Computed values

r2SCAN run on β-germanium nitride (P63/m, #176) finished: static dielectric constant = 9.3 [expt.: Ge3N4 (phase not stated): static permittivity 6.5 (film)]
PBEsol run on Cu2MgTe4V (I-42m, #121) (remark: without LO-TO splitting) finished: highest zone-center phonon frequency = 285 cm⁻¹
r²SCANh run on CaMgO2 (R-3m, #166), under biaxial strain of -2.4% in the (0001) plane finished: calculated smallest direct gap = 6.320 eV
HISS run on Be5NbO6 (C2/m, #12) finished: volume = 7.9 Å³ per atom
PBEsol run on Bi2Ga4GeSe (I-42m, #121) (remark: without LO-TO splitting) finished: highest zone-center phonon frequency = 241 cm⁻¹
r²SCAN+D3(BJ) run on BaBrF (Pnma, #62) finished: calculated smallest direct gap = 5.555 eV [expt.: BaBrF (P4/nmm): optical gap 7.6 eV (excitation spectrum threshold)]
PET-OMat-S (machine-learned potential) run on FeO6Pb2W (Fm-3m, #225), at the lattice parameters of Ba2FeWO6 (remark: without LO-TO splitting) finished: highest zone-center phonon frequency = 760 cm⁻¹
MACE-MPA-0 (machine-learned potential) run on Ge2HfO8Zr (I-4m2, #119) finished: shear modulus (Hill average) = 76.74 GPa, Young's modulus (Hill average) = 203.4 GPa, highest zone-centre vibration of the computed cell = 850.5 cm⁻¹, energy of mixing from ZrGeO4 and HfGeO4 in the I41/amd structure = 0.108 meV/atom, Poisson's ratio (Hill average) = 0.325, longitudinal speed of sound in a polycrystal = 6.889 km/s
AM05 run on In3Ga5P2As6 (R3m), at 3 GPa (remark: doubtful: the gap is so narrow that the bands may be crossed or inverted) finished: calculated band gap = 0.06 eV
r²SCAN+SOC run on AgSn4 (Ccce, #68) finished: formation energy = 0.15 eV per atom
r²SCAN+D3(BJ)-ATM run on Ag4Mg3Zr (P4/mmm, #123) finished: volume = 18.4 Å³ per atom
vdW-DF2 run on Ba2O (P4/nmm, #129) finished: volume = 42.5 Å³ per atom
r2SCAN run on PZT 50/50 (Cm, #8), under biaxial strain of -3% in the (010) plane finished: volume = 13.3 Å³ per atom
r2SCAN run on NiSbAs (Pmn21) finished: calculated band gap = 0.00 eV
HISS run on hafnium monosilicide (Cmcm, #63) (remark: without LO-TO splitting) finished: highest zone-center phonon frequency = 425 cm⁻¹
PBEsol+SOC run on Ni2Pt7 (P-31m, #162), under an applied pressure of 5 GPa finished: density of states within about 0.2 eV of the Fermi level = 1.631 states/eV per atom, largest spin moment on one atom = 0.737 μB, largest orbital moment on one atom, in size = 0.119 μB
r²SCAN+rVV10 run on MoSe6SnW (Cm, #8) finished: mean distance from the Se site to its first shell of neighbours = 2.600 Å
PET-OMat-S (machine-learned potential) run on Co2Ir2Rh (Cmcm, #63) finished: bulk modulus = 223 GPa
r²SCAN+rVV10 run on PdScSi (P-6m2, #187) finished: formation energy = -0.99 eV per atom
PET-OMat-S (machine-learned potential) run on CrTa2 (P4/nmm, #129) finished: lowest optical phonon at the zone centre (negative if imaginary) = 53.48 cm⁻¹
HSE12 run on CuLu3O6 (P-1, #2) (remark: without LO-TO splitting) finished: highest zone-center phonon frequency = 669 cm⁻¹
MACE-MPA-0 (machine-learned potential) run on Ga3NPSb (P3m1, #156), under an applied pressure of 6 GPa (remark: doubtful: it relaxed to a cell whose proportions differ from the given one's by over 8%; without LO-TO splitting) finished: highest zone-center phonon frequency = 441 cm⁻¹
HSE06 run on Co2In3Ta3 (P-62m, #189) finished: density of states within about 0.2 eV of the Fermi level = 0.301 states/eV per atom, spin polarisation near the Fermi level = 37.56 %, largest spin moment on one atom = 1.534 μB
PET-OMat-S (machine-learned potential) run on LaOPZn (R-3m, #166) finished: shear modulus (Hill average) = 49.46 GPa, Young's modulus (Hill average) = 125.6 GPa, elastic constant C11 = 164.8 GPa, elastic constant C12 = 64.99 GPa, elastic constant C13 = 51.83 GPa, elastic constant C33 = 153.2 GPa
PBEsol run on FMg2N (R-3m, #166) finished: lowest optical phonon at the zone centre (negative if imaginary) = -28.52 cm⁻¹
PBEsol run on Sr3Ti2SnO9 (P-3m1), -3.6% uniaxial strain along [11-20] finished: volume = 12.1 Å³ per atom
PET-MAD-S 1.6 (machine-learned potential) run on Ge2Mo3SiTi3 (P-62m, #189), uniaxially strained by +2% along [0001], zero transverse strain (remark: without LO-TO splitting) finished: highest zone-center phonon frequency = 424 cm⁻¹
r2SCAN run on Al3Ta2W (R-3m, #166) finished: resistivity at 300 K = 71.4 μΩ cm
PET-OMat-S (machine-learned potential) run on L12 NbRh3 finished: lowest optical phonon at the zone centre (negative if imaginary) = 145.6 cm⁻¹
TASK run on SrAsH (P21/m), -0.8% biaxial strain in the (010) plane finished: calculated smallest direct gap = 1.723 eV
PET-MAD-S 1.6 (machine-learned potential) run on AgCuGeHgS4 (I-4, #82) finished: volume = 21.5 Å³ per atom
PET-OMAD-S (machine-learned potential) run on KNaCdTe2 (I-4m2) (remark: without LO-TO splitting) finished: highest zone-center phonon frequency = 211 cm⁻¹